1. cubic Ag2O: LDA atomic volume 17 Å³/atom [measured: volume = 17.50 Å³/atom (diffraction)]
2. Cd3HgZnTe5 (space group Cm): PET-OMat-S (machine-learned potential) atomic volume 35 Å³/atom
3. Mg6SbAs3 (space group R-3m): SCAN atomic volume 24 Å³/atom
4. ordered Ge0.75Si0.25O2 (space group P2/m): MACE-MPA-0 (machine-learned potential) atomic volume 9 Å³/atom
5. In (space group Fm-3m): SevenNet-0 (machine-learned potential) atomic volume 28 Å³/atom [measured: In (I4/mmm): volume = 26.14 Å³/atom (diffraction)]
6. Ti2Sb (space group I4/mmm): PET-OMat-S (machine-learned potential) atomic volume 19 Å³/atom
7. NaCl-type SnTe: GGA-PBE atomic volume 33 Å³/atom [measured: volume = 31.11 Å³/atom (diffraction)]
8. RbAu5 (space group P6/mmm): SevenNet-0 (machine-learned potential) atomic volume 23 Å³/atom [measured: volume = 21.29 Å³/atom (diffraction)]
9. HfZr2SnSe8 (space group C2/m): r2SCAN+rVV10 atomic volume 26 Å³/atom
10. Ni2Si (space group P-62m): MACE-MPA-0 (machine-learned potential) atomic volume 11 Å³/atom [measured: Ni2Si (P63/mmc): volume = 10.51 Å³/atom (diffraction)]
11. Al5GaAs3I3 (space group Cm): rVV10 atomic volume 29 Å³/atom
12. Hg3SI (space group Pm-3m): PET-OMAD-S (machine-learned potential) atomic volume 29 Å³/atom